We ran SevenNet-l3i5 (machine-learned potential) on Ag2PbGeO4 (space group P-3m1) (remark: without LO-TO splitting) and found that its maximum zone-center phonon frequency (no LO-TO splitting) is 560 cm^-1. When intermetallic ThPdSn (space group F-43m) is calculated with DFT (PBEsol), the ΔEf is -0.9 eV atom⁻¹. When ordered In0.25Ga0.25Al0.5P (space group P1) is calculated with DFT-LDA, the calculated VBM–CBM gap is 1.2 eV. We ran DFT (PBE) on Sn2ZrTiO6 (space group Pmm2) and found that its ΔEf is -2.4 eV atom⁻¹. When Mg2Pb (magnesium plumbide) (space group Fm-3m) is calculated with PET-OMat-S (machine-learned potential), the mean atomic volume is 28 Å3/atom. Experiment gives Mg2Pb (Fm-3m) a volume of 26.38 Å³/atom (293 K, diffraction). When alpha-cristobalite silicon dioxide (space group P4_12_12) is calculated with DFT (PBEsol) (remark: doubtful: it includes the strain energy of another functional's geometry), the total-energy difference E − E_P213 is -4.27 meV atom⁻¹. We ran PBE+D3(BJ) on ordered GaSb0.75As0.25 (space group P-43m) (+1% [001] uniaxial strain) and found that its DOS within ~0.2 eV of EF is 0.021 states/eV per atom. When ordered Ta0.4Nb0.6P (space group C2/m) is calculated with DFT (PBEsol), the mean atomic volume is 16 Å3/atom. We ran SevenNet-l3i5 (machine-learned potential) on ruthenium cobalt titanium silicide (RuCo2TiSi8) (space group P4/mmm) and found that its ΔEf is -0.4 eV atom⁻¹. We ran DFT-LDA on Sc2GaP3 (space group P-6m2) and found that its calculated VBM–CBM gap is 0.0 eV. When ordered Sn0.25Si0.75C (space group Amm2) (-1.6% [100] uniaxial strain) is calculated with GFN1-xTB (tight binding), the frequency of the lowest Γ-point optical mode (negative values denote imaginary frequencies) is 140.8 cm^-1. When defect chalcopyrite Al2CdTe4 is calculated with DFT-LDA, the calculated VBM–CBM gap is 1.6 eV. When ordered InAs0.2Sb0.8 (space group P4/mmm) is calculated with LAK (remark: doubtful: it includes the strain energy of another functional's geometry), the ΔEf is 0.3 eV atom⁻¹. When lanthanum copper sulfide (LaCuS2) (space group P2_1/c) (ε = +2% along [010], all other strain components zero) is calculated with HSE06 hybrid DFT, the calculated direct band gap is 2.158 eV. When hafnium tantalum niobium oxide (HfTa2NbO8) (space group Imm2) is calculated with MACE-MPA-0 (machine-learned potential), the frequency of the lowest Γ-point optical mode (negative values denote imaginary frequencies) is 60.83 cm^-1. When bcc tantalum metal is calculated with DFT (PBEsol), the elastic stiffness constant C44 is 82.60 GPa, the ν (Hill average) is 0.344, the polycrystalline longitudinal sound velocity is 4.241 km/s, the isotropic aggregate VS is 2.066 km/s and the ΘD (elastic) is 265.2 K. In experiments on it, the C44 is 82.55 GPa (cubic, single crystal, 298 K), the Poisson's ratio is 0.342 (bcc), the longitudinal speed of sound is 4159 m/s (293 K), the transverse speed of sound is 2.03 km/s and the Debye temperature is 228 K (Bloch-Grüneisen fit to resistivity).